Computed values

DFT-PBEsol predicts that ZrHfO4 [Cmmm] has a lattice constant a of 6.827 Å, a lattice constant b of 6.842 Å, a lattice constant c of 3.220 Å, a density of 7.368 g/cm³, a mean distance to the nearest neighbour of 2.080 Å and a mean distance from Hf to its 6 nearest neighbours of 2.080 Å. DFT-r2SCAN gives gallium at the zinc position in beta-BaP2Zn2 (25% Ga doping) a lattice constant a of 4.089 Å, a lattice constant c of 12.93 Å, a mean distance from the doped site to its 4 nearest neighbours of 2.456 Å and a change in volume per atom of 1.647 %. DFT-PBE gives Y substituting for Zr (site 2 of 2) in ZrO2 [C2/m] (8.33% Y) a lattice constant a of 13.43 Å, a lattice constant b of 4.029 Å, a lattice constant c of 7.111 Å, a mean distance from the doped site to its 6 nearest neighbours of 2.263 Å and a change in volume per atom of 1.556 %. When AlZr (Cmcm) is measured, the density is 5.02 g/cm³ (X-ray density, Guinier X-ray diffraction). DFT-PBE gives AlZr [P-6m2] a lattice constant a of 3.067 Å, a lattice constant c of 4.915 Å, a density of 4.903 g/cm³, a mean distance to the nearest neighbour of 3.029 Å and a shortest distance between two atoms of 3.029 Å. DFT-PBE predicts that tin at the germanium position in GePd4Si3 [R3] (1/4 substitution) has a lattice constant a of 6.901 Å, a lattice constant c of 8.845 Å, a mean distance from the doped site to its 13 nearest neighbours of 2.921 Å and a change in volume per atom of 1.508 %. Measurements on Se2Ta (P63mc) find a = 3.436, c = 25.532 Å (4H(c)). Measurements on Se2Ta (2H, P63/mmc) find a density of 8.669 g/cm³. PBE+D3(BJ) gives 4Hc-Se2Ta a lattice constant a of 3.425 Å, a lattice constant c of 24.77 Å, a density of 8.944 g/cm³, a mean distance to the nearest neighbour of 2.593 Å and a mean spacing of the layers of 6.192 Å. DFT-PBEsol gives Ba2O6PbSn [Fm-3m] a lattice constant a of 8.400 Å, a density of 7.805 g/cm³, a mean distance to the nearest neighbour of 2.246 Å and a mean distance from Ba to its 12 nearest neighbours of 2.970 Å. DFT-PBE gives germanium at the bismuth position in rhombohedral BiFeO3 [R3c] (1/6 substitution) a lattice constant a of 5.526 Å, a lattice constant c of 14.05 Å, a mean distance from the doped site to its 6 nearest neighbours of 1.999 Å and a change in volume per atom of -2.984 %. PBE+D3(BJ) gives selenium at the chlorine position in BrClN2Ti2 [R3m] (1/4 substitution) a lattice constant a of 3.394 Å, a lattice constant c of 27.61 Å, a mean distance from the doped site to its 6 nearest neighbours of 2.813 Å and a change in volume per atom of -0.031 %. DFT-PBE predicts that bismuth at the germanium position (next to 3 Ge and 1 Si) in Ge2Si3 [C2/m] (1/12 substitution) has a lattice constant a of 6.888 Å, a lattice constant b of 3.979 Å, a lattice constant c of 16.41 Å, a mean distance from the doped site to its 4 nearest neighbours of 2.699 Å and a change in volume per atom of 2.316 %. DFT-r2SCAN gives GeO8Ti3 [Cm] a lattice constant a of 10.31 Å, a lattice constant b of 3.755 Å and a lattice constant c of 7.489 Å. DFT-PBEsol predicts that oxygen at the nitrogen position in 2H-AlN (1-in-18 doping, with +0.75% equibiaxial strain parallel to (0001)) has a lattice constant a of 3.138 Å, a lattice constant c of 4.993 Å, a mean distance from the doped site to its 4 nearest neighbours of 1.954 Å and a change in volume per atom of 0.677 %. DFT-PBEsol predicts that boron at the carbon position (next to 1 Nb, 3 Ta and 2 Ti) in C4NbTa2Ti [P2/m] (12.5% B doping) has a lattice constant a of 5.419 Å, a lattice constant b of 3.132 Å, a lattice constant c of 5.423 Å, a mean distance from the doped site to its 6 nearest neighbours of 2.231 Å and a change in volume per atom of 1.035 %. Measurements on HfSi (Pnma) find a = 6.889, b = 3.772, c = 5.223 Å (diffraction, on the paper's own axes) and a density of 10.28 g/cm³ (X-ray). DFT (LDA) gives FeB-type HfSi [Pnma] a lattice constant a of 6.783 Å, a lattice constant b of 3.732 Å, a lattice constant c of 5.170 Å, a density of 10.48 g/cm³, a mean distance to the nearest neighbour of 2.552 Å and a shortest distance between two atoms of 2.437 Å. DFT-PBE gives Hf3O8Zr [P1] a lattice constant a of 5.077 Å, a lattice constant b of 5.108 Å and a lattice constant c of 5.301 Å. DFT-PBEsol predicts that N2VZr [P-3m1] (at a (0001) biaxial strain of -4.5%, indices referred to the ordered structure's axes) has a lattice constant a of 2.804 Å and a lattice constant c of 5.671 Å. DFT-PBEsol predicts that zinc at the iron position (site 2 of 2) in C14 Laves phase Fe2Ta (4.17% Zn doping) (remark: doubtful) has a lattice constant a of 4.710 Å, a lattice constant c of 7.772 Å, a mean distance from the doped site to its 6 nearest neighbours of 2.430 Å and a change in volume per atom of 1.028 %. DFT-PBE gives WReB [Fmmm] a lattice constant a of 4.710 Å, a lattice constant b of 7.805 Å, a lattice constant c of 7.848 Å, a density of 17.54 g/cm³, a mean distance to the nearest neighbour of 2.365 Å and a shortest distance between two atoms of 2.355 Å. PBE+D3(BJ) gives antimony at the selenium position (site 1 of 4) in Mo4S3Se4Te [Cm] (1/8 substitution) a lattice constant a of 26.40 Å, a lattice constant b of 3.257 Å, a lattice constant c of 5.624 Å, a mean distance from the doped site to its 3 nearest neighbours of 2.760 Å and a change in volume per atom of 0.975 %. DFT-PBE predicts that selenium at the arsenic position in AsMoP3W [Cm] (25% Se doping) has a lattice constant a of 8.694 Å, a lattice constant b of 3.235 Å, a lattice constant c of 7.558 Å, a mean distance from the doped site to its 6 nearest neighbours of 2.593 Å and a change in volume per atom of 0.481 %. DFT-PBEsol gives Al3Ga4Sb7 [Cm] a lattice constant a of 18.87 Å, a lattice constant b of 4.342 Å and a lattice constant c of 10.62 Å. PBE+D3(BJ) predicts that chlorine at the selenium position (site 2 of 3) in Hf2Se6Zr [P-3m1] (1/24 substitution) has a lattice constant a of 3.718 Å, a lattice constant c of 18.22 Å, a mean distance from the doped site to its 3 nearest neighbours of 2.677 Å and a change in volume per atom of -0.473 %. Measurements on Cr3Te4 (C2/m) find a = 13.977, b = 3.93, c = 6.862 Å (synchrotron powder XRD, on the paper's own axes). DFT-PBEsol gives Cr3Te4 [C2/m] a lattice constant a of 13.69 Å, a lattice constant b of 3.921 Å, a lattice constant c of 6.836 Å, a density of 6.860 g/cm³, a mean distance to the nearest neighbour of 2.697 Å and a β of the conventional cell of 118.4 °. DFT-PBEsol gives Hf substituting for Ti in TiMn2 [P63/mmc] (8.33% Hf) a lattice constant a of 4.686 Å, a lattice constant c of 7.744 Å, a mean distance from the doped site to its 16 nearest neighbours of 2.815 Å and a change in volume per atom of 0.894 %.